Sc3Ru2Ir (P4/mmm), neutral Ir-on-Sc antisite (next to 8 Ru), 24-atom cell, from the pure elements
functional: PET-OMat-S (machine-learned potential)
formation energy E_f: 1.2 eV

HfPt6Ga (P4/mmm)
functional: LDA (VWN)
electronic DOS in a window of about ±0.4 eV centered on the Fermi energy: 0.490 states/eV per atom

MgZn5S3Se3 (Cm)
functional: r²SCAN0
calculated width of the largest electronic gap close to EF: 3.969 eV
calculated occupied-unoccupied gap: 3.969 eV

Au2Pd3Sn2(001) slab (C2/m), thickness t = 13.0 Å
functional: DFT-PBEsol
electronic DOS in a window of about ±0.2 eV centered on the Fermi energy: 0.382 states/eV per atom

Co3PtNi2 (P3m1)
functional: EAM (force field)
atomic volume: 12 Å³ per atom

CaNb6Sn6 (P6/mmm), In_Sn center (site 1 of 3), substituted fraction x = 1/12
functional: r²SCAN+SOC
remark: doubtful: it includes the strain energy of another functional's geometry
substitution energy: 0.6 eV

ZrNb5N6 (R32), neutral O_i center, 48 atoms per supercell
functional: DFT-PBEsol
electronic DOS in a window of about ±0.4 eV centered on the Fermi energy: 0.288 states/eV per atom

Pb4Sn2S3Te3 (P3m1), neutral Va_Sn center (next to 6 Te), supercell size: 48 atoms, reference: pure elements
functional: PET-OMAD-S (machine-learned potential)
formation energy E_f: 0.9 eV

NbMo(110) slab (Pm-3m), thickness t = 11.3 Å
functional: DFT (LDA)
remark: doubtful: it includes the strain energy of another functional's geometry
E_surf: 3.0 J/m^2

rock-salt PbSe (Fm-3m)
functional: DFT-PBEsol
polycrystalline shear modulus in the Voigt-Reuss-Hill approximation: 30.00 GPa
Hill-averaged Young's modulus: 75.87 GPa
second-order elastic constant C11: 138.0 GPa
second-order elastic constant C12: 11.56 GPa
second-order elastic constant C44: 17.26 GPa
Voigt-Reuss-Hill Poisson ratio ν_VRH: 0.265
lab value: shear modulus 25.3 GPa (rock salt, ultrasonic sound velocity), Young's modulus 66.9 GPa (clausthalite), C11 123.7 GPa (300 K), C12 19.3 GPa (300 K), C44 15.9 GPa (rock salt, 298 K), Poisson's ratio 0.28

NbW4S5Se5 (Cm)
functional: TM
remark: doubtful: it includes the strain energy of another functional's geometry
ΔHf: -0.8 eV/atom

Mn4RhCo3 (I4/mmm)
functional: PET-OMat-S (machine-learned potential)
K0: 192 GPa